Simulation summary

Task: estimate the r2SCAN meta-GGA result for TcRu (space group P-6m2).
Answer: E_f -0.1 eV atom⁻¹

Task: estimate the r2SCAN meta-GGA result for ordered MgTe0.25Se0.75 (space group R3m).
Answer: E_f -1.3 eV atom⁻¹

Q: What does revTPSS give for Pd4S (space group P-421c)?
A: The E_f is -0.2 eV atom⁻¹.
Experiment gives it a formation enthalpy of -68 kJ/mol (298 K, thermochemical tables).

Task: estimate the r2SCAN+rVV10 result for CuCdAlTe3 (space group Cm).
Answer: E_f -0.4 eV atom⁻¹

Task: estimate the r2SCAN meta-GGA result for Mg4Ir7As6 (space group Im-3m).
Answer: E_f -0.5 eV atom⁻¹

Task: estimate the HSE06 hybrid DFT result for CdBe2Te3 (space group Cc).
Answer: E_f -0.5 eV atom⁻¹

Task: estimate the r2SCAN meta-GGA result for Sr5Nb5O17 (space group Pnnm).
Answer: E_f -3.2 eV atom⁻¹

Q: What does r2SCAN+rVV10 give for W3MoSe8 (space group P-6m2)?
A: The E_f is -0.6 eV atom⁻¹.

Task: estimate the r2SCAN meta-GGA result for Cu5Ge (space group R32).
Answer: E_f 0.0 eV atom⁻¹

Q: What does HSE06 hybrid DFT give for Ti3SnO8 (space group P2)?
A: The E_f is -2.8 eV atom⁻¹.

Q: What does r2SCAN+rVV10 give for LuCuAsO (space group P4/nmm)?
A: The E_f is -1.9 eV atom⁻¹.

Task: estimate the rev-vdW-DF2 result for ordered Al2CSe0.5S0.5 (space group P3m1).
Answer: E_f -0.6 eV atom⁻¹

Q: What does r2SCAN+U give for Mn(IO3)2 (space group P21)?
A: The E_f is -0.8 eV atom⁻¹.
As measured, Mn(IO3)2 (phase not stated) has a formation enthalpy of -161.3 kcal/mol, or -0.7772 eV/atom (298 K, solubility versus temperature).

Q: What does r2SCAN+rVV10 give for MgZrBi (space group P4/nmm)?
A: The E_f is -0.4 eV atom⁻¹.

Q: What does r2SCAN meta-GGA give for Mn7InN2 (space group P4/mmm)?
A: The E_f is -0.3 eV atom⁻¹.

Task: estimate the r2SCAN meta-GGA result for TiCu5 (space group P-62m).
Answer: E_f 0.0 eV atom⁻¹